Calculated properties

MgGeO3 (magnesium metagermanate) (R32) (+0.8% isotropic strain within the (11-20) plane) was studied in r²SCAN, where its energy relative to the unstrained structure equals 1.277 meV/atom and its average in-plane stress (tensile positive) equals 3.021 GPa. An isolated sheet of Sn3SSe5 (biaxially strained in plane by +2%) was studied in HSE03, where its calculated minimum direct energy gap equals 1.403 eV. WVS3Te (P3m1) was studied in r²SCAN, where its magnetization M equals 0.15 Bohr magnetons per atom. TiSiC2 (R3m) was studied in PET-OMat-S (machine-learned potential), where its bulk elastic modulus equals 172 GPa. InGa4P3As2 (R3m) (+2% biaxial strain in the (10-10) plane, other dimensions held) was studied in GGA-PBEsol, where its average nearest-neighbor distance equals 2.419 Å, its shortest center-to-vertex distance in the P coordination polyhedron equals 2.380 Å and its first-shell P bond distance (max.) equals 2.516 Å. Within PBE0@PBE, rock-salt sodium fluoride (Fm-3m) (+2% (111) biaxial strain, out-of-plane dimension fixed) is found to have a calculated band gap of 8.78 eV. As measured, unstrained NaF (Fm-3m) has a band gap of 11.5 eV (approximate value). Mo2V2S5Se3 (P3m1) (at the lattice parameters of W2Mo2S5Se3) was studied in PBE+D3(BJ), where its average nearest-neighbor distance equals 2.417 Å and its average V-site bond length (6 nearest neighbors) equals 2.435 Å. Within PBE+D3(BJ), B1 sodium bromide is found to have a cell volume per atom of 25.6 A^3/atom. As measured, it has a volume of 26.64 Å³/atom (diffraction). Li2TaNbO6 (R3) (at 4 GPa) was studied in LDA, where its calculated minimum direct energy gap equals 3.598 eV. Within optB86b-vdW+U, Cr2NaKSe4 (C2/m) (moments aligned ferromagnetically) is found to have a direction-averaged hole mass m_h (harmonic mean) of 0.497 m_0 and a largest local magnetic moment (spin contribution) of 3.355 μB. Sn2GeSeTe2 (P3m1) was studied in MACE-MPA-0 (machine-learned potential), where its cell volume per atom equals 30.1 A^3/atom. Within PET-MAD-S 1.6 (machine-learned potential), Sb (elemental antimony) (Cmmm) is found to have a cell volume per atom of 29.3 A^3/atom. As measured, Sb (R-3m) has a volume of 30.14 Å³/atom (diffraction). Within r²SCAN, hexagonal-diamond germanium (+2.4% isotropic strain within the (0001) plane) is found to have a cell volume per atom of 23.8 A^3/atom. As measured, unstrained Ge (Fd-3m) has a volume of 22.63 Å³/atom (298 K, diffraction). InGaP2 (P3m1) was studied in r²SCAN, where its min. optical phonon freq. at Γ (imag. as negative) equals 47.96 1/cm. Within MS2, PbGe2SiTe5 (P3m1) (remark: doubtful) is found to have a mean density of states in a window of roughly ±0.2 eV centred on E_F of 0.403 states/eV per atom. Within PET-MAD-S 1.6 (machine-learned potential), wurtzite ZnS (P63mc) is found to have a cell volume per atom of 19.6 A^3/atom. Experimentally, it has a volume of 19.81 Å³/atom (diffraction).